Computed values

* monoclinic PbGe$_{2}$H$_{6}$ in C2/m, No. 12: r2SCAN calculated density 5.125 g cm⁻³, average nearest-neighbor distance 1.689 Å, a 6.712 Å, lattice parameter b 6.593 Å, cell length c 6.057 Å, angle between the a and c axes of the conventional cell 119.9 °
* monoclinic Nb$_{2}$Ge$_{3}$ in C2/m, No. 12: r2SCAN calculated density 8.069 g cm⁻³, average nearest-neighbor distance 2.656 Å, a 9.338 Å, lattice parameter b 3.640 Å, cell length c 6.506 Å, angle between the a and c axes of the conventional cell 131.3 °
* ZrOs2Sn in Fm-3m: r2SCAN calculated density 14.43 g cm⁻³, average nearest-neighbor distance 2.805 Å, a 6.477 Å, average of the 8 shortest interatomic distances from the Os site 2.805 Å
* orthorhombic In$_{2}$SnGeGa$_{2}$S$_{6}$ in Amm2, No. 38: r2SCAN calculated density 4.959 g cm⁻³, average nearest-neighbor distance 2.659 Å, a 5.489 Å, lattice parameter b 5.487 Å, cell length c 16.74 Å, average of the 6 shortest interatomic distances from the S site 2.761 Å
* orthorhombic MgAg$_{2}$TeSe$_{4}$ in Imma, No. 74, ordered Imma structure with 62% unlike-atom pairs: r2SCAN calculated density 6.374 g cm⁻³, average nearest-neighbor distance 2.786 Å, a 7.951 Å, lattice parameter b 11.25 Å, cell length c 7.964 Å
* hexagonal UNiSb in P6$_{3}$/mmc, No. 194: PBEsol (remark: doubtful: this method may have relaxed the cell to another structure than the given one) calculated density 12.74 g cm⁻³, average nearest-neighbor distance 2.759 Å, a 4.765 Å, cell length c 5.549 Å, average of the 11 shortest interatomic distances from the Ni site 2.935 Å
* monoclinic C$_{6}$HI$_{2}$N$_{3}$O$_{6}$ in C2, No. 5: HSE06+D3 calculated density 2.732 g cm⁻³, average nearest-neighbor distance 1.346 Å, a 10.49 Å, lattice parameter b 8.245 Å, cell length c 6.597 Å, angle between the a and c axes of the conventional cell 98.04 °
* rhombohedral VMnCo$_{4}$Ga$_{2}$ in R-3m, No. 166, ordered R-3m structure with 50% unlike-atom pairs: PBEsol calculated density 8.759 g cm⁻³, average nearest-neighbor distance 2.421 Å, a 4.001 Å, cell length c 39.47 Å
* orthorhombic CoPt$_{2}$NiAl$_{4}$ in Cmmm, No. 65: r2SCAN calculated density 9.878 g cm⁻³, average nearest-neighbor distance 2.523 Å, a 6.125 Å, lattice parameter b 11.91 Å, cell length c 2.838 Å, average of the 14 shortest interatomic distances from the Co site 2.686 Å
* orthorhombic Nb$_{2}$WReTe$_{8}$ in Pmm2, No. 25: r2SCAN+rVV10 calculated density 8.289 g cm⁻³, average nearest-neighbor distance 2.738 Å, a 3.645 Å, lattice parameter b 13.86 Å, cell length c 6.252 Å, average of the 3 shortest interatomic distances from the Te site 2.754 Å
* fcc Ir in Fm-3m: PBEsol calculated density 22.67 g cm⁻³, average nearest-neighbor distance 2.710 Å, a 3.833 Å, average of the 12 shortest interatomic distances from the Ir site 2.710 Å [experiment: density = 22.4 g/cm³ (fcc, 293 K), a = 3.84 Å (fcc, 298 K)]
* orthorhombic VGe$_{2}$ in Fddd, No. 70: PBEsol calculated density 7.569 g cm⁻³, average nearest-neighbor distance 2.555 Å, a 4.785 Å, lattice parameter b 8.375 Å, cell length c 8.592 Å, average of the 10 shortest interatomic distances from the V site 2.689 Å
* orthorhombic In$_{2}$GeS in Pmn2$_{1}$, No. 31: r2SCAN calculated density 4.963 g cm⁻³, average nearest-neighbor distance 2.596 Å
* trigonal TaSn$_{3}$S$_{5}$Te$_{3}$ in P3m1, No. 156: r2SCAN+D3(BJ) calculated density 6.070 g cm⁻³, average nearest-neighbor distance 2.737 Å, a 3.487 Å, cell length c 28.06 Å, average of the 6 shortest interatomic distances from the Sn site 2.949 Å
* CsCl-type VRu, initial structure: P4/mmm: r2SCAN calculated density 9.444 g cm⁻³, average nearest-neighbor distance 2.589 Å, a 2.990 Å, smallest separation between any ruthenium atom and another atom 2.589 Å [experiment: a = 2.99 Å (diffraction)]
* orthorhombic In$_{2}$AgSb in Amm2, No. 38: PBEsol calculated density 6.835 g cm⁻³, average nearest-neighbor distance 2.794 Å, a 4.611 Å, lattice parameter b 5.141 Å, cell length c 9.414 Å, average of the 6 shortest interatomic distances from the Ag site 2.804 Å
* orthorhombic SnH$_{3}$BrClF in Pnma, No. 62: r2SCAN+D3(BJ) calculated density 2.867 g cm⁻³, average nearest-neighbor distance 1.893 Å, a 10.65 Å, lattice parameter b 7.041 Å, cell length c 7.913 Å, average of the 3 shortest interatomic distances from the Sn site 1.694 Å
* triclinic HfZr$_{2}$CrC$_{4}$ in P1, No. 1, P1 ordering: r2SCAN calculated density 7.928 g cm⁻³, average nearest-neighbor distance 2.230 Å, a 5.606 Å, lattice parameter b 6.479 Å, cell length c 6.483 Å
* cubic KBaBi in F-43m, No. 216: HSE06 calculated density 4.362 g cm⁻³, average nearest-neighbor distance 3.625 Å, a 8.372 Å, average of the 8 shortest interatomic distances from the Bi site 3.625 Å
* tetragonal Rb$_{2}$CaF$_{2}$I$_{2}$ in I4/mmm, No. 139: r2SCAN calculated density 4.048 g cm⁻³, average nearest-neighbor distance 2.810 Å, a 4.743 Å, average of the 2 shortest interatomic distances from the F site 2.372 Å
* cubic ZnGa$_{2}$Se$_{4}$ in Fd-3m, No. 227: HSE06 calculated density 5.627 g cm⁻³, average nearest-neighbor distance 2.513 Å, a 10.71 Å, average of the 4 shortest interatomic distances from the Se site 2.561 Å [experiment: ZnGa2Se4 (defect chalcopyrite (uncertain)): density = 5.21 g/cm³]
* orthorhombic Ni$_{2}$Pt$_{7}$ in Fmmm, No. 69: PBEsol calculated density 19.38 g cm⁻³, average nearest-neighbor distance 2.640 Å, a 3.852 Å, lattice parameter b 11.42 Å, cell length c 11.56 Å, average of the 12 shortest interatomic distances from the Ni site 2.677 Å
* orthorhombic CuPt in Pmma, No. 51: PBEsol calculated density 16.21 g cm⁻³, average nearest-neighbor distance 2.587 Å, a 4.330 Å, lattice parameter b 2.775 Å, cell length c 4.411 Å, average of the 12 shortest interatomic distances from the Cu site 2.663 Å [experiment: CuPt (rhombohedral mineral, R-3m): density = 15.63 g/cm³ (calculated from X-ray cell)]
* Mn2CoPd3 in Cmmm: PBEsol calculated density 9.921 g cm⁻³, average nearest-neighbor distance 2.627 Å, a 3.844 Å, lattice parameter b 11.59 Å, cell length c 3.668 Å, average of the 12 shortest interatomic distances from the Pd site 2.682 Å
* trigonal Al$_{2}$SSe$_{2}$ in P-3m1, No. 164: rev-vdW-DF2 calculated density 3.884 g cm⁻³, average nearest-neighbor distance 2.486 Å, a 3.620 Å, cell length c 9.189 Å, average of the 6 shortest interatomic distances from the Al site 2.557 Å
* tetragonal BaCuPO$_{4}$ in I-4, No. 82: r2SCAN calculated density 4.266 g cm⁻³, average nearest-neighbor distance 1.777 Å, a 5.741 Å, cell length c 6.988 Å, average of the 2 shortest interatomic distances from the O site 1.805 Å
* triclinic Co$_{2}$NiCu$_{4}$ in P1, No. 1: r2SCAN calculated density 9.110 g cm⁻³, average nearest-neighbor distance 2.464 Å, a 4.296 Å, lattice parameter b 4.378 Å, cell length c 4.388 Å, average of the 12 shortest interatomic distances from the Ni site 2.509 Å
* BeCu2GeSe4 in I-4: HSE06 calculated density 5.339 g cm⁻³, average nearest-neighbor distance 2.303 Å, a 5.536 Å, cell length c 10.65 Å, average of the 4 shortest interatomic distances from the Se site 2.369 Å
* monoclinic YCuGeS$_{3}$ in P2$_{1}$/m, No. 11: HSE06 calculated density 4.187 g cm⁻³, average nearest-neighbor distance 2.422 Å, a 4.055 Å, lattice parameter b 10.25 Å, cell length c 6.429 Å, angle between the a and c axes of the conventional cell 107.4 °
* tetragonal MgAt$_{2}$ in I-42d, No. 122: HSE06 calculated density 5.102 g cm⁻³, average nearest-neighbor distance 2.843 Å, a 6.910 Å, cell length c 12.11 Å, average of the 4 shortest interatomic distances from the Mg site 2.843 Å
* trigonal W$_{2}$HfS$_{2}$Se$_{4}$ in P3m1, No. 156: r2SCAN+D3(BJ) calculated density 7.967 g cm⁻³, average nearest-neighbor distance 2.534 Å, a 3.364 Å, cell length c 19.70 Å, average of the 6 shortest interatomic distances from the Hf site 2.606 Å
* monoclinic FePt$_{2}$Mn$_{6}$ in C2/m, No. 12: r2SCAN (remark: not the ground state) calculated density 9.591 g cm⁻³, average nearest-neighbor distance 2.678 Å, a 8.827 Å, lattice parameter b 3.913 Å, cell length c 8.198 Å, angle between the a and c axes of the conventional cell 108.5 °